First-principles data

Formula & Symmetry & System & Method & Remark & Result & expt. \\
\hline
HfZrPtS6 & Cm & - & r2SCAN meta-GGA & - & calculated VBM–CBM gap 1.34 eV & - \\
cubic VKCs2Br6 & Fm-3m & - & DFT-LDA & - & calculated VBM–CBM gap 0.00 eV & - \\
tetragonal Bi2OTe2 & P4/nmm & 2 GPa & PET-MAD-S 1.6+D3(BJ) (machine-learned potential) & - & cell volume per atom 26.9 Å^3/atom & - \\
C11H13ClN2O & P-1 & +1.5% uniaxial strain along [100] & r²SCAN+D4 & - & cell volume per atom 9.5 Å^3/atom & unstrained C11H13ClN2O (P-1): volume 9.93 Å³/atom (296 K, diffraction) \\
rhombohedral Y3O2 & R-3m & - & MACE-MPA-0 (machine-learned potential) & without LO-TO splitting & highest optical phonon frequency at Γ 309 1/cm & - \\
tetragonal Mo7Ta & P4/mmm & uniaxially strained by -2.4% along [110] & BLYP & - & calculated VBM–CBM gap 0.00 eV & - \\
L11 CuPt & R-3m & uniaxially strained by -1.5% along [11-20] & r²SCAN+rVV10 & - & DOS within ~0.2 eV of E_F 0.387 states/eV per atom; mean Fermi velocity ⟨v_F⟩ 8.142 10⁵ m/s & - \\
WRuCu & I4mm & +2% biaxial strain in the (110) plane & vdW-DF-C09 & - & calculated VBM–CBM gap 0.00 eV & - \\
orthorhombic IrRuO4 & Pmn21 & - & MS1 & - & calculated VBM–CBM gap 0.00 eV & - \\
trigonal VBaNaF6 & P312 & - & TASK & - & total magnetic moment per atom 0.22 μ_B/atom & - \\
monoclinic Al2Ti2C3 & C2/m & - & r2SCAN meta-GGA & - & unit-cell parameter a 10.26 Å; b 3.091 Å; c lattice constant 5.174 Å; ρ 3.891 g/cm^3; avg. NN distance r_NN 2.033 Å; interaxial angle β in the conventional cell 104.9 degrees & - \\
orthorhombic TaSe2 & Fmm2 & - & HSE12 & - & calculated VBM–CBM gap 0.00 eV & TaSe2 (2H, P63/mmc): band gap 0 eV (a metal, no gap) \\